Calculated properties

HSE06 hybrid DFT predicts that Cu2WSe4 [I-42m] has a calculated direct band gap of 2.32 eV, a density ρ of 5.55 g/cm³ and an E$_{hull}$ (compound itself excluded from the hull) of -10 meV atom⁻¹.

HSE06 hybrid DFT gives Li2SrSiTe4 [I-42m] a calculated direct band gap of 1.26 eV.

HSE06 hybrid DFT gives boron oxyfluoride [Pbca] a calculated direct band gap of 11.20 eV.

HSE06 hybrid DFT predicts that CuAu-ordered copper indium sulfide [P$\bar{4}$m2] has a calculated direct band gap of 1.12 eV. Experiment gives CuInS2 (I-42d) a band gap of 1.53 eV (bulk).

HSE06 hybrid DFT gives CrHf2Ge2TaN8 [P2221] a calculated direct band gap of 0.68 eV.

HSE06 hybrid DFT predicts that BaMnF$_6$ (barium manganese fluoride) [R$\bar{3}$m] has a calculated direct band gap of 5.48 eV and a calculated SOC-corrected band gap of 5.47 eV.

HSE06 hybrid DFT gives Tl$_2$Sr$_2$Pb$_2$Mg$_3$Ge$_4$Se$_{16}$ [I$\bar{4}$2d] a calculated direct band gap of 2.40 eV, a density ρ of 5.32 g/cm³ and an E$_{hull}$ (compound itself excluded from the hull) of 14 meV atom⁻¹.

HSE06 hybrid DFT gives SnTa$_4$O$_{11}$ (tin tantalum oxide) [P2/c] a calculated direct band gap of 3.27 eV, a density ρ of 8.42 g/cm³ and an E$_{hull}$ (compound itself excluded from the hull) of 4 meV atom⁻¹.

HSE06 hybrid DFT gives Cu$_2$HgGeTeS$_3$ [Cm] a calculated direct band gap of 0.85 eV.

r²SCANh predicts that BaTi$_2$SnO$_6$ (barium titanium tin oxide) [R3m] has a calculated direct band gap of 2.72 eV, a calculated SOC-corrected band gap of 2.54 eV, a density ρ of 5.82 g/cm³ and an E$_{hull}$ (compound itself excluded from the hull) of 89 meV atom⁻¹.

HSE06 hybrid DFT predicts that TaBO4 [I41/amd] has a calculated direct band gap of 5.30 eV, a density ρ of 8.04 g/cm³ and an E$_{hull}$ (compound itself excluded from the hull) of -56 meV atom⁻¹. Experimentally, it has a density of 7.86 g/cm³ (behierite).

r²SCANh predicts that PbTi3O7 [I-4m2] has a calculated direct band gap of 3.16 eV, a calculated SOC-corrected band gap of 2.55 eV, a density ρ of 6.05 g/cm³ and an E$_{hull}$ (compound itself excluded from the hull) of 75 meV atom⁻¹. In experiments on PbTi3O7 (monoclinic, P21/m), the density is 5790 kg/m³.

HSE06 hybrid DFT predicts that thorium(IV) nitride [I$\bar{4}$3d] has a calculated direct band gap of 2.80 eV and a calculated SOC-corrected band gap of 2.40 eV. When Th3N4 (R-3m) is measured, the band gap is 1.7 eV.

HSE06 hybrid DFT gives ScSbTe$_3$ [Pnma] a calculated direct band gap of 1.18 eV.

HSE06+D3 predicts that Pb$_2$Bi$_2$Te$_2$Se$_3$ [P$\bar{3}$m1] has a calculated direct band gap of 0.48 eV, a density ρ of 8.31 g/cm³ and an E$_{hull}$ (compound itself excluded from the hull) of 0 meV atom⁻¹.

HSE06 hybrid DFT predicts that α-silver gallium oxide has a calculated direct band gap of 3.45 eV and a calculated SOC-corrected band gap of 2.02 eV. Experimentally, it has a band gap of 2.4 eV (α). Experimentally, AgGaO2 (β, cristobalite structure, Pna21) has a band gap of 2.18 eV.